Ba2PtBi2 (space group C2/m) / r2SCAN+rVV10 / shear modulus G: 17.3 GPa / Young's modulus: 45.3 GPa / negative ratio of transverse to axial strain: 0.31 / mass per unit volume: 8.75 g/cm³ / K: 39.0 GPa / universal anisotropy: 0.48
rhombohedral BFO (space group R3c) / r2SCAN+U / shear modulus G: 44.7 GPa / Young's modulus: 118 GPa / negative ratio of transverse to axial strain: 0.32 / mass per unit volume: 8.29 g/cm³ / K: 107 GPa / universal anisotropy: 2.4; vs expt.: density = 8.37 g/cm³, bulk modulus = 100 GPa (powder, synchrotron XRD in a diamond anvil cell at room temperature)
Y2CuGa2Ge (space group P-6m2) / r²SCAN / shear modulus G: 57.3 GPa / Young's modulus: 141 GPa / negative ratio of transverse to axial strain: 0.23 / mass per unit volume: 6.23 g/cm³ / K: 84.0 GPa / universal anisotropy: 0.26
Zr3PbO (space group Cmcm) / r²SCAN / shear modulus G: 42.9 GPa / Young's modulus: 117 GPa / negative ratio of transverse to axial strain: 0.36 / mass per unit volume: 8.84 g/cm³ / K: 135 GPa / universal anisotropy: 1.2
TaFeNiAl (space group F-43m) / r²SCAN / shear modulus G: 105 GPa / Young's modulus: 269 GPa / negative ratio of transverse to axial strain: 0.28 / mass per unit volume: 10.2 g/cm³ / K: 203 GPa / universal anisotropy: 0.38
Sr3AsP (space group P21/c) / r2SCAN+rVV10 / shear modulus G: 21.4 GPa / Young's modulus: 53.9 GPa / negative ratio of transverse to axial strain: 0.26 / mass per unit volume: 3.89 g/cm³ / K: 36.7 GPa / universal anisotropy: 0.28
Mn4BiSb3 (space group Pmm2) / r²SCAN / shear modulus G: 31.7 GPa / Young's modulus: 78.9 GPa / negative ratio of transverse to axial strain: 0.25 / mass per unit volume: 7.39 g/cm³ / K: 50.0 GPa / universal anisotropy: 0.57
cubic Zn2Ti3O8 / r²SCAN / shear modulus G: 55.3 GPa / Young's modulus: 147 GPa / negative ratio of transverse to axial strain: 0.33 / mass per unit volume: 4.55 g/cm³ / K: 140 GPa / universal anisotropy: 0.66; vs expt.: density = 4.52 g/cm³ (ordered spinel, X-ray density)
HfZr3Bi2P2 (space group P3m1) / r²SCAN / shear modulus G: 67.7 GPa / Young's modulus: 170 GPa / negative ratio of transverse to axial strain: 0.25 / mass per unit volume: 8.87 g/cm³ / K: 114 GPa / universal anisotropy: 0.60
K2PbRh2O6 (space group C2/m) / r²SCAN / shear modulus G: 44.0 GPa / Young's modulus: 113 GPa / negative ratio of transverse to axial strain: 0.28 / mass per unit volume: 6.03 g/cm³ / K: 80.9 GPa / universal anisotropy: 1.9
SrNi2Ir (space group R-3m) / r²SCAN / shear modulus G: 38.5 GPa / Young's modulus: 102 GPa / negative ratio of transverse to axial strain: 0.32 / mass per unit volume: 8.51 g/cm³ / K: 85.2 GPa / universal anisotropy: 7.3
C12H22CoN4O6 (space group P-1) / r2SCAN+rVV10 / shear modulus G: 8.7 GPa / Young's modulus: 22.5 GPa / negative ratio of transverse to axial strain: 0.29 / mass per unit volume: 1.67 g/cm³ / K: 17.4 GPa / universal anisotropy: 2.6
Na2Ba6Ru2V2O17 (space group P63/mmc) / r²SCAN / shear modulus G: 40.1 GPa / Young's modulus: 103 GPa / negative ratio of transverse to axial strain: 0.28 / mass per unit volume: 5.46 g/cm³ / K: 79.3 GPa / universal anisotropy: 0.17
Er2Ni2In (space group P4/mbm) / r²SCAN / shear modulus G: 41.9 GPa / Young's modulus: 109 GPa / negative ratio of transverse to axial strain: 0.31 / mass per unit volume: 9.87 g/cm³ / K: 93.5 GPa / universal anisotropy: 0.40
Mn3Pd5 (space group Cmmm) / r²SCAN / shear modulus G: 63.2 GPa / Young's modulus: 166 GPa / negative ratio of transverse to axial strain: 0.32 / mass per unit volume: 9.75 g/cm³ / K: 149 GPa / universal anisotropy: 1.1
MnCu2Zn6 (space group C2/m) / r²SCAN / shear modulus G: 34.9 GPa / Young's modulus: 94.6 GPa / negative ratio of transverse to axial strain: 0.35 / mass per unit volume: 7.93 g/cm³ / K: 108 GPa / universal anisotropy: 2.0
La2Mg4RhAu (space group Amm2) / r²SCAN / shear modulus G: 25.3 GPa / Young's modulus: 65.6 GPa / negative ratio of transverse to axial strain: 0.30 / mass per unit volume: 5.84 g/cm³ / K: 53.4 GPa / universal anisotropy: 1.1
Zn2PdF6 (space group P-31m) / r²SCAN / shear modulus G: 33.1 GPa / Young's modulus: 89.5 GPa / negative ratio of transverse to axial strain: 0.35 / mass per unit volume: 5.31 g/cm³ / K: 95.8 GPa / universal anisotropy: 1.0
Co3Ir5 (space group Cmmm) / r²SCAN / shear modulus G: 160 GPa / Young's modulus: 404 GPa / negative ratio of transverse to axial strain: 0.26 / mass per unit volume: 17.9 g/cm³ / K: 281 GPa / universal anisotropy: 0.51
SrMnOSe (space group P21/m) / r²SCAN / shear modulus G: 17.8 GPa / Young's modulus: 46.8 GPa / negative ratio of transverse to axial strain: 0.32 / mass per unit volume: 4.42 g/cm³ / K: 40.9 GPa / universal anisotropy: 1.1
C20H24Mo2N2O8 (space group P-1) / r2SCAN+rVV10 / shear modulus G: 6.9 GPa / Young's modulus: 17.8 GPa / negative ratio of transverse to axial strain: 0.28 / mass per unit volume: 1.90 g/cm³ / K: 12.1 GPa / universal anisotropy: 5.4
Sr2Au2In3 (space group C2/m) / r²SCAN / shear modulus G: 19.5 GPa / Young's modulus: 51.8 GPa / negative ratio of transverse to axial strain: 0.33 / mass per unit volume: 8.21 g/cm³ / K: 49.0 GPa / universal anisotropy: 0.74
ε-VO(PO4) (space group Cc) / r²SCAN / shear modulus G: 42.3 GPa / Young's modulus: 102 GPa / negative ratio of transverse to axial strain: 0.21 / mass per unit volume: 3.29 g/cm³ / K: 41.7 GPa / universal anisotropy: 2.8
FeCo2 (space group C2/m) / r²SCAN / shear modulus G: 115 GPa / Young's modulus: 288 GPa / negative ratio of transverse to axial strain: 0.26 / mass per unit volume: 8.54 g/cm³ / K: 198 GPa / universal anisotropy: 0.67